Calculations on CdHg5Zn2S4Se4 [Amm2] with PBEsol+D3(BJ) yield a calculated energy gap of 0.00 eV. With HSE06@PBE, we obtain for the (100) surface of YGaAlN3 [P21] (5.1 Å film) a calculated energy gap of 2.54 eV. Calculations on tetragonal Ga3AsP2 [P4mm] with DFT-r2SCAN yield a calculated energy gap of 0.00 eV. As measured, AlGaO3 (alloy, R-3c) has a band gap of 6.45 eV (film, XPS energy-loss onset). With DFT (LDA), we obtain for a (100)-oriented monoclinic AlGaO3 surface (11.5 Å thick film) a calculated energy gap of 3.26 eV.